Simulation summary

Calculations on S$_2$Se$_2$Te$_2$Zr$_3$ [P3m1, #156] (ordered P3m1 structure with 17% unlike-atom pairs) with r2SCAN+D3(BJ) yield an average DOS within approximately ±0.4 eV of the Fermi level of 0.251 states/eV per atom and an energy relative to the P3m1 ordering with 33% unlike pairs of 3.955 meV/atom.

When CdO (Fm-3m) is measured, the optical gap is 2.29 eV (polycrystal, direct, Burstein-shifted, electron concentration 0.9 to 1.6e20 cm-3, photocurrent quantum yield spectra). Calculations on CdO [Fm-3m] (+0.75% uniaxial strain along [001]) with WC yield a computed bandgap of 0.00 eV.

With rVV10, we obtain for C$_2$H$_6$O$_2$S [Cmcm, #63] an electron effective mass of 0.62 m_e.

Calculations on BGa$_2$N$_3$ [Imm2, #44] (at 2.5 GPa) with MACE-MPA-0 (machine-learned potential) yield a lowest optical-branch frequency at the BZ center (negative for an imaginary mode) of 157.5 cm⁻¹.

Calculations on CO$_2$ [P4$_2$/mnm, #136] with DFT-LDA yield a lowest optical-branch frequency at the BZ center (negative for an imaginary mode) of 119.7 cm⁻¹.

With HSE, we obtain for Al$_2$CHf$_2$ [R-3m, #166] an average DOS within approximately ±0.2 eV of the Fermi level of 0.341 states/eV per atom.

With HSE12, we obtain for As$_2$MgO$_6$ [P-31m, #162] a computed minimum direct band gap of 6.063 eV.

Calculations on C$_{20}$H$_8$N$_2$S$_4$ [P2$_1$, #4] with r2SCAN+D3(BJ) (remark: doubtful: it relaxed to a cell whose proportions differ from the given one's by over 8%; without LO-TO splitting) yield an ω$_{max}$(Γ) of 3245 cm⁻¹.

Calculations on Bi2SbSe4 [Imma] with PET-OMat-S (machine-learned potential) yield a lowest optical-branch frequency at the BZ center (negative for an imaginary mode) of -88.73 cm⁻¹.

With EAM (force field), we obtain for NiAl4 [I4/m] a mean atomic volume of 14.2 Å3/atom.

In the lab, unstrained CTa2 (P-3m1) shows a band gap of 0 eV (a metal, no gap). Calculations on α-CTa$_2$ [P-3m1, #164] (-1.5% biaxial strain parallel to (10-10)) with r²SCAN yield a computed bandgap of 0.00 eV.

With OFR2, we obtain for CoNiPtRh [Pmmm, #47] a net magnetic moment μ of 1.00 Bohr magnetons per atom.

Calculations on C$_4$HfSi$_3$ [Amm2, #38] with HSE yield a computed minimum direct band gap of 2.466 eV.

With GGA-PBEsol, we obtain for AlB3N4 [Amm2] a computed minimum direct band gap of 5.245 eV.

With HSE, we obtain for PtSnU [P-62m, #189] a net magnetic moment μ of 1.04 Bohr magnetons per atom.

With HSE06+D3(BJ), we obtain for O [C2/m, #12] (at 3 GPa) a computed minimum direct band gap of 1.899 eV.

With HSE, we obtain for AgF$_3$Li$_2$ [P-3m1, #164] (at 1.5 GPa) a ΔV/V of -2.022 %.

Calculations on Al$_3$Hf$_3$PdRh$_2$ [P-62m, #189] (-2% biaxial strain parallel to (0001)) with r²SCAN (remark: doubtful) yield a strain energy of 5.881 meV/atom.

Calculations on NbNi$_7$ [P-6m2, #187] with GGA-PBEsol yield a lowest optical-branch frequency at the BZ center (negative for an imaginary mode) of 123.1 cm⁻¹.

Calculations on CuNiPdSn [Pmmm, #47] with MACE-MPA-0 (machine-learned potential) yield a mean atomic volume of 14.5 Å3/atom.

Calculations on Sc4Sb2GeP [P-3m1] with BEEF-vdW yield an average DOS within approximately ±0.2 eV of the Fermi level of 0.361 states/eV per atom.

With MN15, we obtain for ordered Mg$_{0.4}$Cd$_{0.2}$Zn$_{0.4}$Te [I-4m2, #119] a computed minimum direct band gap of 3.072 eV.

Calculations on ordered Sr$_{0.5}$Ca$_{0.5}$Ni$_4$Sn$_2$ [I422, #97] (+0.8% biaxial strain parallel to (110)) with TPSS yield an average DOS within approximately ±0.4 eV of the Fermi level of 0.732 states/eV per atom.

Experiment gives Ca2GeO4 (Pnma) a volume of 14.46 Å³/atom (295 K, diffraction). Calculations on Ca$_2$GeO$_4$ [Ama2, #40] with rigid-ion Morse (force field) yield a mean atomic volume of 13.6 Å3/atom.